crystal & space group & system & theory & result & measured \\
\hline
BaSrTi2O6 (barium strontium titanium oxide) & No. 225 & at the r²SCAN equilibrium geometry & G0W0@r2SCAN & calculated least direct gap 3.31 eV & BaSrTi2O6 (alloy, Pm-3m): smallest direct gap 3.96 eV (film, optical transmittance) \\
PaPuBr6 (protactinium plutonium bromide) & No. 12 & - & r2SCAN+rVV10 & mean Bader basin volume (Pa) 21.7 Å³; mean Bader basin volume (Pu) 23.1 Å³; mean Bader basin volume (Br) 39.9 Å³ & - \\